According to PBEsol+D3(BJ), a film, in (010) orientation, of CaF2 (about 7 Å thick, with bromine in place of the outermost fluorine) has a calculated smallest direct gap of 5.189 eV.
According to PBE, LiAgF2 (I-42d) has a calculated smallest direct gap of 1.354 eV.
At the HSE06+D3(BJ) level, the (100) surface plane of Lu4S5O (C2, monoclinic) (14.7 Å slab) shows a calculated smallest direct gap of 3.661 eV.
According to HSE06, a two-dimensional crystal of GeSnSTe (Amm2, orthorhombic) (layer number N = 1) has a calculated smallest direct gap of 1.007 eV.
At the HSEsol level, the (11-20) surface plane of anti-CdCl2-type Cs2O (10.3 Å slab) shows a calculated smallest direct gap of 1.757 eV. When bulk Cs2O (R-3m) is measured, the smallest direct gap is 2.2 eV (powder, 4.2 K, optical absorption).
At the HSE06@PBE level, the (10-10) surface plane of SnRb2F6 (P-3m1, trigonal) (16.1 Å slab) shows a calculated smallest direct gap of 7.594 eV.
According to HSE06, a two-dimensional crystal of GeBi2Te4 (R-3m, rhombohedral) (layer count 2) has a calculated smallest direct gap of 0.981 eV. When bulk GeBi2Te4 (R-3m) is measured, the band gap is 0.18 eV.
According to BLYP, the (110) surface plane of cubic diamond (C) (H-terminated 6.3 Å slab) (remark: doubtful) has a calculated smallest direct gap of 3.506 eV. As measured, bulk C (diamond, Fd-3m) has a smallest direct gap of 7.4 eV (298 K).
At the HSE06@PBE level, the (100) surface of θ-Al2O3 (C2/m) (22.9 Å film) shows a calculated smallest direct gap of 6.433 eV. In experiments on bulk Al2O3 (α (corundum), R-3c), the band gap is 9.0 eV (approximate value).
According to r2SCAN, the (11-20) surface plane of SnAlSrH (P3m1, trigonal) (4.5 Å slab) has a calculated smallest direct gap of 1.104 eV.
According to HSE06@PBE, the (110) surface plane of rock-salt BaSe (Fm-3m, cubic) (13.9 Å slab) has a calculated smallest direct gap of 2.653 eV. As measured, bulk BaSe (NaCl structure, Fm-3m) has a smallest direct gap of 3.66 eV (2 K, at X).
At the HSE06@PBE level, the (101) surface plane of Na4SSe (P4/mmm, tetragonal) (15.3 Å slab) shows a calculated smallest direct gap of 3.106 eV.
According to HSE06, the (110) surface plane of chalcopyrite ZnGeP2 (I-42d, tetragonal) (5.8 Å slab) has a calculated smallest direct gap of 1.029 eV. When bulk ZnGeP2 (chalcopyrite, I-42d) is measured, the smallest direct gap is 2.34 eV (298 K, at Gamma).
According to r2SCAN, the (10-10) surface plane of wurtzite HgTe (P63mc, hexagonal) (8.0 Å slab) has a calculated smallest direct gap of 0.956 eV. Experimentally, bulk HgTe (F-43m) has a band gap of 0 eV (a semimetal, at an unstated temperature).
According to PBEsol, a film, in (110) orientation, of CdSe (about 8 Å thick, with sulfur in place of the outermost selenium) has a calculated smallest direct gap of 0.346 eV.
At the r2SCAN level, the (110) surface of zinc-blende GaP (F-43m) (9.6 Å film) shows a calculated smallest direct gap of 1.933 eV. Experiment gives bulk GaP (zincblende, F-43m) a smallest direct gap of 2.78 eV (300 K, at zone centre).